Calculated properties

monoclinic ScAlN2 (Cm, No. 8)
functional: PET-OMAD-S (machine-learned potential)
volume: 11.7 Å³ per atom

orthorhombic In3P2As (Imm2, No. 44)
functional: r²SCAN
volume: 26.6 Å³ per atom

B2 TaW
functional: EAM (force field)
volume: 16.8 Å³ per atom

orthorhombic MoW2O9 (Cmmm, No. 65)
functional: r²SCAN
volume: 14.9 Å³ per atom

Pt2SSeTe2 (P3m1)
functional: PET-OMat-S (machine-learned potential)
volume: 22.8 Å³ per atom

ZnAl2O4 spinel (Fd-3m)
functional: rigid-ion Morse (force field)
volume: 9.3 Å³ per atom
experimental value: volume 9.46 Å³/atom (diffraction)

orthorhombic Cs2Se3 (Cmc2_1, No. 36)
functional: PET-MAD-S 1.6 (machine-learned potential)
volume: 38.9 Å³ per atom
experimental value: volume 37.86 Å³/atom (diffraction)

tetragonal AgCuSn (I4/mmm, No. 139)
functional: GGA-PBE
volume: 19.0 Å³ per atom

hexagonal CaPt5 (P6/mmm, No. 191)
functional: PET-OMAD-S (machine-learned potential)
volume: 17.8 Å³ per atom

monoclinic PdAg2 (C2/m, No. 12)
functional: GGA-PBEsol
volume: 15.8 Å³ per atom

hexagonal BaSrPt10 (P6/mmm, No. 191)
functional: rSCAN
volume: 19.1 Å³ per atom

monoclinic TaNbS2Se2 (Cm, No. 8)
functional: rev-vdW-DF2
volume: 21.0 Å³ per atom